DFT results

compound  space group  case  method  remark  result  experiment
Rb2CoI4  P21/m  -  r2SCAN meta-GGA  -  magnetic moment 0.0 μB per atom  -
tetragonal AuGaO2  I41/a, tetragonal  -  r2SCAN+rVV10  -  formation energy from the elements -1.1 eV atom⁻¹  -
monoclinic LiMnFeCl6  C2, monoclinic  -  r2SCAN+U  -  computed band gap Eg 1.6 eV  -
Sm2Zn6As7  R-3m  -  r2SCAN meta-GGA  -  cell volume per atom 22 A^3/atom  -
rhombohedral Y2TeI2  R-3m, rhombohedral  -  r2SCAN+rVV10  -  formation energy from the elements -1.5 eV atom⁻¹  -
rhombohedral Ti2Fe2Co2InSn  R-3m, rhombohedral  -  r2SCAN meta-GGA  -  cell volume per atom 14 A^3/atom  -
monoclinic AcSnN  C2/m, monoclinic  -  DFT (PBEsol)  -  magnetic moment 0.0 μB per atom  -
tetragonal SrMnCuGe2  P42/mmc, tetragonal  -  r2SCAN meta-GGA  -  magnetic moment 0.0 μB per atom  -
hexagonal LiBeN  P63/mmc, hexagonal  -  r2SCAN+rVV10  -  magnetic moment 0.0 μB per atom  -
monoclinic LiGaI4  P21/c, monoclinic  -  r2SCAN+rVV10  -  magnetic moment 0.0 μB per atom  -
hexagonal TiMnP  P-62m, hexagonal  -  r2SCAN meta-GGA  -  bulk modulus 131 GPa  -
theta-Al2O3  C2/m, monoclinic  -  AFQMC on cohesion (with the RPA's size correction)  -  auxiliary-field QMC cohesive energy E_coh 6.42 eV atom⁻¹; relative correlation contribution to the cohesive energy 29 %  Al2O3 (phase not stated): cohesive energy = 6.3761 eV per atom (298 K, enthalpy of atomisation at 298.15 K)
tetragonal VRuPd2  P4/mmm, tetragonal  -  r2SCAN meta-GGA  -  site magnetic moment (max.) 0.96 μ_B; magnetic polarization J 0.00 T; unsigned degree of spin polarisation at EF 0.0 %  -
orthorhombic EuH2  Pnma, orthorhombic  -  DFT (PBE)  -  site magnetic moment (max.) 6.52 μ_B; magnetic polarization J 2.05 T; energetic preference for ferromagnetism over the lowest-lying alternative ordering 21 meV per magnetic atom  -
Li4HgS3  C2/m  -  r2SCAN meta-GGA  -  bulk modulus 19 GPa  -
monoclinic EuGaO2Cl  C2/m, monoclinic  -  r2SCAN meta-GGA  the magnetic order is undecided  site magnetic moment (max.) 6.69 μ_B; magnetic polarization J 0.94 T; energetic preference for ferromagnetism over the lowest-lying alternative ordering 1 meV per magnetic atom  -
MnZrV2O8  I-4m2  element: Mn  PBEsol+U+V  -  mean Hubbard parameter U from linear-response calculations 6.78 eV; average metal–ligand intersite Hubbard V from linear response 0.96 eV; d-orbital contribution to the valence band maximum from PBEsol+U+V 16 %  -
orthorhombic Rb2AgNbS4  Fddd, orthorhombic  -  r2SCAN+rVV10  -  volumetric mass density 3.59 g/cm³; decomposition energy ΔEd (compound minus competing phases) -10 meV atom⁻¹; E_coh per atom 4.18 eV atom⁻¹  -
monoclinic (H5O2)(Cl2)Cl  P2/m, monoclinic  -  r2SCAN+D4  -  magnetic moment 0.0 μB per atom  -
triclinic Cs2Zn3N2S  P-1, triclinic  -  r2SCAN meta-GGA  -  cell volume per atom 25 A^3/atom  -
tetragonal SrV2P2  I4/mmm, tetragonal  -  DFT (PBE)  -  formation energy from the elements -0.9 eV atom⁻¹  -
tetragonal MnCoNi2  P4/mmm, tetragonal  -  r2SCAN meta-GGA  -  volumetric mass density 8.41 g/cm³; decomposition energy ΔEd (compound minus competing phases) 48 meV atom⁻¹; E_coh per atom 4.44 eV atom⁻¹; electronic DOS g(EF) 0.50 per eV per atom  -
tetragonal FeTiTaO6  P42nm, tetragonal  -  DFT (PBE)  -  site magnetic moment (max.) 3.76 μ_B; magnetic polarization J 0.00 T; energetic preference for ferromagnetism over the lowest-lying alternative ordering -9 meV per magnetic atom  -
tetragonal EuW2Si2N  P4/mmm, tetragonal  -  r2SCAN meta-GGA  -  site magnetic moment (max.) 6.61 μ_B; magnetic polarization J 0.82 T; unsigned degree of spin polarisation at EF 33 %; energetic preference for ferromagnetism over the lowest-lying alternative ordering 7 meV per magnetic atom  -
hexagonal ordered Ta0.5Nb0.5B2  P6/mmm, hexagonal  -  DFT (PBE)  -  cell volume per atom 9 A^3/atom  -
tetragonal AgHS  P41, tetragonal  -  r2SCANh  -  computed minimum direct energy gap 2.86 eV; volumetric mass density 4.17 g/cm³; decomposition energy ΔEd (compound minus competing phases) -1 meV atom⁻¹  -
orthorhombic LiYSiO4  Pnma, orthorhombic  -  HSE06 hybrid DFT  -  cell volume per atom 12 A^3/atom  -
tetragonal GdPt2Ge2  P4/nmm, tetragonal  -  r2SCAN meta-GGA  -  first-step gravimetric N2 capacity 2.0 %  -
tetragonal La3Cr2N6  I4/mmm, tetragonal  -  r2SCAN meta-GGA  -  volumetric mass density 6.77 g/cm³; E_coh per atom 5.51 eV atom⁻¹; electronic DOS g(EF) 0.37 per eV per atom  -
rocksalt RbCl  Fm-3m, cubic  -  PBEsol, fully quasi-harmonic  -  full-QHA αV/3 at 300 K (PBEsol) 53.4 ×10⁻⁶ K⁻¹  linear thermal expansion coefficient = 40.2 10⁻⁶/K (295 K, compiled room-temperature measurements)
tetragonal Li2BeTiS4  I-4, tetragonal  -  r2SCAN meta-GGA  -  cell volume per atom 19 A^3/atom  -
monoclinic Cs2AgAuCl6  C2/m, monoclinic  -  r2SCAN+rVV10  -  magnetic moment 0.0 μB per atom  -